DFT results

Calculations on Co2Ni (Cm) (+1% uniaxial strain along [001]) with PET-OMat-S (machine-learned potential) yield a volume of 10.8 Å³ per atom.

With PBE+D3, we obtain for Ga3P2As (Imm2) a volume of 21.4 Å³ per atom.

With LDA, we obtain for Cd4MnSe5 (R3m) (at 2 GPa) a volume of 25.9 Å³ per atom.

Calculations on Cu2ZnTiS4 (I-42m) with PET-MAD-S 1.6 (machine-learned potential) yield a volume of 18.8 Å³ per atom.

Calculations on Zr2Ni (I4/mcm) (at 1.5 GPa) with GGA-PBEsol yield a volume of 17.5 Å³ per atom. Experiment gives Zr2Ni (I4/mcm) at ambient pressure a volume of 18.32 Å³/atom (diffraction).

Calculations on CeC3O6H3 (R3m) with GGA-PBEsol yield a volume of 10.2 Å³ per atom. When it is measured, the volume is 10.49 Å³/atom (296 K, diffraction).

With GGA-PBEsol, we obtain for ZrTaCN (P4/mmm) a volume of 11.4 Å³ per atom.

With rVV10, we obtain for ottemannite Sn2S3 (Pnma) (+3% biaxial strain in the (010) plane) a volume of 25.7 Å³ per atom. In experiments on unstrained Sn2S3 (Pnma), the volume is 23.28 Å³/atom (diffraction).

With LAK, we obtain for ZnGaAlSe4 (I-4) (at 2 GPa) a volume of 24.2 Å³ per atom.

With rVV10, we obtain for BAl5N5As (P3m1) a volume of 12.0 Å³ per atom.

Calculations on PbGe7 (P3m1) with SCAN yield a volume of 25.0 Å³ per atom.

With PBE+U, we obtain for Mn3CoP4O16 (Pm) a volume of 12.0 Å³ per atom.

With GGA-PBEsol, we obtain for Hf2WMo2C5 (R-3m) (-2% biaxial strain in the (0001) plane) a volume of 10.7 Å³ per atom.

Calculations on In2AlAs3 (I-4m2) with GGA-PBEsol yield a volume of 26.3 Å³ per atom.

With r2SCAN+D4, we obtain for body-centered cubic potassium a volume of 75.1 Å³ per atom. In experiments on it, the volume is 75.62 Å³/atom (diffraction).

Calculations on ZrGeSi2O8 (P3) (at 8 GPa) with rigid-ion Morse (force field) yield a volume of 16.9 Å³ per atom.